Computed values

YSc2InN4 (P4mm), -1.5% biaxial strain in the (001) plane by r²SCAN -> calculated electronic band gap 0.79 eV
tetragonal perovskite barium titanium oxide, -1.5% (100) biaxial strain by B3LYP -> calculated electronic band gap 3.55 eV [experiment: unstrained BaTiO3 (P4mm): band gap 3.1 eV (powder, diffuse reflectance)]
Sr4MoFe3O12 (P4/mmm), +3% uniaxial strain along [100], other dimensions held by GGA-PBEsol -> calculated electronic band gap 0.00 eV
Sr2ZrTiO6 (I4/m) by HSE06 -> calculated electronic band gap 4.12 eV
BAl3N4 (P-43m) by GW (G₀W₀@PBE) -> calculated electronic band gap 4.63 eV
RuAg (P4/mmm), constrained to the RuIr lattice by GGA-PBE -> calculated electronic band gap 0.00 eV
Sc3GaO6 (R3) by GGA-PBE -> calculated electronic band gap 4.47 eV
AgAlSeS (I212121), -2% (001) biaxial strain by r²SCAN -> calculated electronic band gap 2.14 eV